At the LDA level, TiO2 (space group P3_121) (in the unit cell of GeO2) (remark: without LO-TO splitting) shows a maximum zone-center phonon frequency (no LO-TO splitting) of 890 cm⁻¹. In experiments on unstrained TiO2 (rutile, P42/mnm), the highest zone-centre phonon is 826 cm⁻¹ (Raman).

At the MACE-MPA-0 (machine-learned potential) level, TaPO (space group P2_1/c) (remark: without LO-TO splitting) shows a maximum zone-center phonon frequency (no LO-TO splitting) of 420 cm⁻¹.

According to GFN1-xTB (tight binding), SiGe (space group R-3m) (+3% biaxial strain in the (10-10) plane) (remark: without LO-TO splitting) has a maximum zone-center phonon frequency (no LO-TO splitting) of 413 cm⁻¹. Experimentally, Si0.5Ge0.5 (diamond-type random alloy, Fd-3m) has a highest zone-centre phonon of 490 cm⁻¹ (film, 300 K, Raman scattering).

At the LDA level, CdCl2 (space group R-3m) (+1.5% uniaxial strain along [1-100], other dimensions held) (remark: without LO-TO splitting) shows a maximum zone-center phonon frequency (no LO-TO splitting) of 235 cm⁻¹.

According to MACE-MPA-0 (machine-learned potential), WC-type ZrTe (biaxially strained by +0.75% in the (0001) plane) (remark: without LO-TO splitting) has a maximum zone-center phonon frequency (no LO-TO splitting) of 183 cm⁻¹.

According to optB88-vdW, BiSbSeTe2 (space group R3m) (remark: without LO-TO splitting) has a maximum zone-center phonon frequency (no LO-TO splitting) of 162 cm⁻¹.

According to PET-OMat-S (machine-learned potential), TaAs (space group I41md) (+3% biaxial strain in the (110) plane) (remark: without LO-TO splitting) has a maximum zone-center phonon frequency (no LO-TO splitting) of 252 cm⁻¹. In the lab, unstrained TaAs (non-centrosymmetric body-centred tetragonal, I41md) shows a highest zone-centre phonon of 260.9 cm⁻¹ (single crystal, 300 K, polarized Raman scattering).

At the vdW-DF-cx level, MgZn2O3 (space group P3m1) (biaxially strained by +1.5% in the (0001) plane, cell otherwise fixed) (remark: without LO-TO splitting) shows a maximum zone-center phonon frequency (no LO-TO splitting) of 566 cm⁻¹.

According to PBE, α-NiS ([11-20]–[1-100] shear strain: +3.6%) (remark: without LO-TO splitting) has a maximum zone-center phonon frequency (no LO-TO splitting) of 274 cm⁻¹. Measurements on unstrained NiS (R3m) find a highest zone-centre phonon of 370 cm⁻¹ (Raman).

At the PBE+D3(BJ) level, WMoSe4 (space group P-6m2) (biaxially strained by +3.6% in the (0001) plane, cell otherwise fixed) (remark: without LO-TO splitting) shows a maximum zone-center phonon frequency (no LO-TO splitting) of 336 cm⁻¹.

According to r2SCAN+D4, wurtzite MgO (space group P63mc) (remark: without LO-TO splitting) has a maximum zone-center phonon frequency (no LO-TO splitting) of 542 cm⁻¹. When MgO (rocksalt, Fm-3m) is measured, the highest zone-centre phonon is 396 cm⁻¹ (single crystal, 300 K, infrared spectroscopic ellipsometry).

At the PBEsol level, an isolated sheet of WMoS4 (biaxial in-plane strain ε = +2.25%) (remark: without LO-TO splitting) shows a maximum zone-center phonon frequency (no LO-TO splitting) of 449 cm⁻¹.

According to MACE-MPA-0+D3(BJ) (machine-learned potential), Ba2Ta2O7 (space group Fd-3m) (remark: without LO-TO splitting) has a maximum zone-center phonon frequency (no LO-TO splitting) of 735 cm⁻¹.

According to PBEsol, wurtzite AlAs (space group P63mc) (-2.4% uniaxial strain along [11-20]) (remark: without LO-TO splitting) has a maximum zone-center phonon frequency (no LO-TO splitting) of 363 cm⁻¹. Measurements on unstrained AlAs (zinc blende, F-43m) find a highest zone-centre phonon of 363 cm⁻¹ (Raman).

According to PET-OMAD-S (machine-learned potential), Ge5C3 (space group P3m1) (remark: without LO-TO splitting) has a maximum zone-center phonon frequency (no LO-TO splitting) of 737 cm⁻¹.

At the SevenNet-l3i5 (machine-learned potential) level, Sr2ZrPbO6 (space group P4/mmm) (remark: without LO-TO splitting) shows a maximum zone-center phonon frequency (no LO-TO splitting) of 739 cm⁻¹.

At the PET-MAD-S 1.6 (machine-learned potential) level, Ag6ZnIn (space group P4/mmm) (remark: without LO-TO splitting) shows a maximum zone-center phonon frequency (no LO-TO splitting) of 157 cm⁻¹.

According to r2SCAN, wurtzite CdS (space group P6_3mc) (remark: without LO-TO splitting) has a maximum zone-center phonon frequency (no LO-TO splitting) of 295 cm⁻¹. In the lab, CdS (F-43m) shows a highest zone-centre phonon of 246 cm⁻¹ (film, 4.1 nm, 100 K, in situ resonant Raman).

According to non-SCC DFTB (tight binding), β-Si3N4 (space group P63/m) (+2.25% uniaxial strain along [0001]) (remark: without LO-TO splitting) has a maximum zone-center phonon frequency (no LO-TO splitting) of 1119 cm⁻¹. Experimentally, unstrained Si3N4 (P63/m) has a highest zone-centre phonon of 1047 cm⁻¹ (Raman).

According to PET-MAD-S 1.6 (machine-learned potential), WMoN2 (space group Pmm2) (remark: without LO-TO splitting) has a maximum zone-center phonon frequency (no LO-TO splitting) of 577 cm⁻¹.

According to PBEsol, InBP2 (space group P3m1) (remark: without LO-TO splitting) has a maximum zone-center phonon frequency (no LO-TO splitting) of 700 cm⁻¹.

At the LDA level, Sn3SSeTe (space group P3m1) (remark: without LO-TO splitting) shows a maximum zone-center phonon frequency (no LO-TO splitting) of 201 cm⁻¹.

At the r2SCAN+D3(BJ) level, GeC (space group P3m1) (remark: without LO-TO splitting) shows a maximum zone-center phonon frequency (no LO-TO splitting) of 799 cm⁻¹.

According to PET-MAD-S 1.6 (machine-learned potential), Mg2Zn2Se3Te (space group Cm) (remark: without LO-TO splitting) has a maximum zone-center phonon frequency (no LO-TO splitting) of 305 cm⁻¹.